Calculated properties

Crystal; Space group; Case; Functional; Remark; Result; lab value
NbMoSe4; Pmma; sheet, 2 layers; PBE+D3(BJ); -; cleavage energy Ecl 0.63 J m-2; -
CoCu; P-3m1; (10-10) surface plane, 6.5-Å-thick slab; DFT (PBEsol); -; surface energy per unit area 2.18 J m-2; -
monoclinic GaAlO3; C2/m; -; DFT (PBE); -; calculated band gap 3.19 eV; GaAlO3 (alloy, R-3c): band gap 6.45 eV (film, XPS energy-loss onset)
MgCdTe2; R3m; neutral Vac_Te (next to 3 Cd and 1 Mg), vs. pure elements, 28 atoms/cell; r2SCAN+rVV10; doubtful: it includes the strain energy of another functional's geometry; E_f 2.94 eV; -
hexagonal InN; -; -; DFT (PBE); -; atomic volume 16.1 Å^3/atom; volume 15.39 Å³/atom (diffraction)
VPBr; P63mc; -; DFT-LDA; -; maximum local spin moment 0.131 μ_B; -
WMo2VS8; Pmm2; As substituting for S (next to 1 Mo and 2 W), 12.5% As; vdW-DF-C09; doubtful; density of states within about 0.4 eV of the Fermi energy 0.463 states/eV per atom; -
Ge2Si; Pmn21; -; HSE06 hybrid DFT; -; calculated lowest direct band-gap energy E_dir 1.223 eV; -
IrPd2NiGe2; P-4m2; (001) surface plane, 6.4-Å-thick slab; PET-OMat-S (machine-learned potential); -; surface energy per unit area 1.08 J m-2; -
D019 WIr3; -; Mo_W, 1/6 substitution; r2SCAN meta-GGA; -; "lattice constant a 5.515 Å; lattice constant c 4.407 Å; average bond length at the dopant site (12 nearest neighbors) 2.739 Å; ΔV_atom/V_atom -0.080 %"; -
NaBi; -; (110)-oriented film, t_film ≈ 7 Å, surface ∥ parent {100}_cubic; DFT-LDA; -; calculated band gap 0.00 eV; -
Cs4Br3Cl; Im-3m; -; PET-OMat-S (machine-learned potential); -; ΔEf -1.92 eV/atom; -
ZrTiGe2Si2; C2; (100) surface, 6.6 Å film; DFT (PBEsol); -; surface energy per unit area 1.74 J m-2; -
GaIn2NAs2; I-4m2; (100) surface, 8.0 Å film; SevenNet-l3i5 (machine-learned potential); -; surface energy per unit area 0.53 J m-2; -
trirutile-type MgTa2O6; -; (100) surface plane, 9.5-Å-thick slab; revTPSS; -; ionisation energy 8.07 eV; -
TaSe2; P6_3/mmc; -; optB88-vdW; -; atomic volume 23.0 Å^3/atom; volume 21.58 Å³/atom (diffraction)
RuNi; R-3m; (10-10) surface plane, 4.5-Å-thick slab; r2SCAN meta-GGA; -; E_vac − EF 4.74 eV; -
TaNbP2; Pc; -; PET-OMAD-S (machine-learned potential); -; ΔEf -1.07 eV/atom; -
Si4CGe3; Amm2; S_C, 1/4 substitution; optB88-vdW; -; density of states within about 0.4 eV of the Fermi energy 0.104 states/eV per atom; -
Zr2AlRu3; P-3m1; -; AM05; -; density of states within about 0.4 eV of the Fermi energy 0.380 states/eV per atom; -
SnSi2C3; Imm2; (100) surface, 9.7 Å film; PET-MAD-S 1.6 (machine-learned potential); -; surface energy per unit area 2.42 J m-2; -
Zr2HfSnTe8; P2/m; nanosheet, 1 monolayer; DFT (PBE); -; density of states within about 0.2 eV of the Fermi energy 0.291 states/eV per atom; -
Na2PtH6; Fm-3m; (110) surface plane, 10.2-Å-thick slab; r2SCAN meta-GGA; -; ionisation energy 6.51 eV; -
Al2In4As5P; P1; -; PET-OMat-S (machine-learned potential); -; "Hill shear modulus 30.50 GPa; E_Hill 77.36 GPa; Γ-point frequency of the computational cell's topmost phonon branch 381.8 1/cm; alloy formation enthalpy from the Cm parent compounds In6As5P and Al6As5P 4.977 meV/atom; Hill-averaged Poisson ratio 0.268; Vickers hardness HV from an empirical formula 4.606 GPa"; -
rock-salt CsCl; Fm-3m; (110) surface plane, 7.3-Å-thick slab; PET-OMat-S (machine-learned potential); -; surface energy per unit area 0.18 J m-2; -
In2Ga2As3N; Fmm2; -; DFT (PBE); -; ΔEf -0.19 eV/atom; -
CsRb4Ca2As3; I4/mmm; -; DFT (PBE); -; "Γ-point frequency of the computational cell's topmost phonon branch 180.5 1/cm; alloy formation enthalpy from the I4/mmm parent compounds Rb5Ca2As3 and Cs5Ca2As3 2.337 meV/atom"; -
HfSnS4; P21; -; DFT (PBEsol); -; atomic volume 21.2 Å^3/atom; -
LiSbSe2; P2_1/m; (010) surface plane, 11.5-Å-thick slab; HSE06@PBE; -; calculated band gap 0.89 eV; -
Hf4Zr2C3N3; C2/m; -; DFT (PBE); -; density of states within about 0.4 eV of the Fermi energy 0.276 states/eV per atom; -
β-Si3N4; P63/m; (0001) surface, 5.8 Å film; DFT-LDA; -; calculated lowest direct band-gap energy E_dir 2.251 eV; bulk Si3N4 (Fd-3m): band gap 4.85 eV (powder, soft X-ray emission and absorption)
BaCu2As2; I4/mmm; (100) surface plane, 4.2-Å-thick slab; DFT (PBEsol); -; E_vac − EF 3.19 eV; -